DFT results

Zr2CaBaO6 (P4/mmm, No. 123) by r²SCAN → ρ 5.259 g/cm3, mean distance to the closest neighbouring atom 2.237 Å, length of lattice vector a 4.160 Å, cell length c 8.316 Å, avg. NN distance at the Ca site (12 neighbors) 2.900 Å
SiSBr2 (C2/m, No. 12) by vdW-DF → enthalpy of formation -0.3 eV per atom
skutterudite Ru4CeP12, at 6 GPa by LDA (remark: without LO-TO splitting) → maximum zone-center phonon frequency (no LO-TO splitting) 454 cm⁻¹
CoAg2Cu (R3m), -2% uniaxial strain along [0001] by PBE → average transverse strain 0.514 %
MgZn3Se4 (R-3m) by r²SCAN (remark: doubtful) → mean density of states in a window of roughly ±0.2 eV centred on E_F 0.054 states/eV per atom
NiCo3Si8 (C2/m, No. 12), -1% biaxial strain in the (001) plane by PBE → mean atomic volume 13 Å³/atom
Fe3Pt2Mn (P4/mmm) by PBEsol → enthalpy of formation 0.0 eV per atom
BaNi2P2O8 (R-3), +1.5% biaxial strain in the (10-10) plane, other dimensions held by vdW-DF-cx → largest atomic spin magnetic moment 1.550 μB [observed: unstrained BaNi2P2O8 (R-3): ordered moment = 2 μB (for Ni, 4.2 K, neutron diffraction)]
PdNi3Ge2Si2 (Pm), +2.4% biaxial strain in the (100) plane by PBE+rVV10L → mean density of states in a window of roughly ±0.2 eV centred on E_F 0.336 states/eV per atom, mean in-plane stress (negative in compression) 4.861 GPa
α-thorium disilicide by r2SCAN+SOC → enthalpy of formation -0.6 eV per atom [observed: formation enthalpy = -42 kcal/mol (Cc (tetragonal, α), 298 K)]
epsilon-titanium hydride by vdW-DF2 → mean density of states in a window of roughly ±0.2 eV centred on E_F 0.569 states/eV per atom, average electron speed at the Fermi level 1.883 10⁵ m/s
fluorite-type cobalt disilicide (Fm-3m, No. 225), -2% uniaxial strain along [111] by GFN1-xTB (tight binding) → strain-induced change in total energy 2.705 meV atom⁻¹, applied uniaxial stress (σ > 0 for tension) -3.305 GPa
Nb2Zr7 (P-6m2, No. 187) by PBE → mean atomic volume 22 Å³/atom
SnSi5 (C2/m, No. 12) by GFN1-xTB (tight binding) → mean atomic volume 23 Å³/atom
Zn3S2Se (Cm), -2.4% uniaxial strain along [100] by Stillinger-Weber (force field) → strain-induced change in total energy 3.483 meV atom⁻¹, applied uniaxial stress (σ > 0 for tension) -2.185 GPa
laffittite (HgAgAsS3) by r²SCAN → computed bandgap energy 1.5 eV [observed: optical gap = 1.9 eV (at an unstated temperature)]
delta-AuSn (P63/mmc), +2% uniaxial strain along [11-20], other dimensions held by r²SCAN → lowest Γ-point phonon frequency excluding acoustic modes (imaginary reported as negative) 44.58 cm⁻¹
Bi2YO4Cl (P4/mmm, No. 123), +1.5% biaxial strain in the (110) plane by PBEsol → strain-induced change in total energy 3.467 meV atom⁻¹, mean in-plane stress (negative in compression) 2.465 GPa
SrN2 (I4/mmm) by PBEsol+D3(BJ) → enthalpy of formation -0.7 eV per atom
AlBAs2 (Amm2, No. 38) by rev-vdW-DF2 → mean atomic volume 22 Å³/atom
Nb2BiNaO6 (Fm-3m, No. 225) by SevenNet-l3i5 (machine-learned potential) → enthalpy of formation -2.0 eV per atom
Al3Co4C2 (P4/mmm, No. 123) by PBE → mean atomic volume 10 Å³/atom
TiHfPb2O6 (P4/mmm, No. 123) by mBJ (remark: doubtful) → effective mass of electrons 1.01 m_e
Mg6ZnO7 (R-3m), -1.5% biaxial strain in the (10-10) plane by PET-MAD-S 1.6 (machine-learned potential) → strain-induced change in total energy 5.156 meV atom⁻¹, mean in-plane stress (negative in compression) -6.064 GPa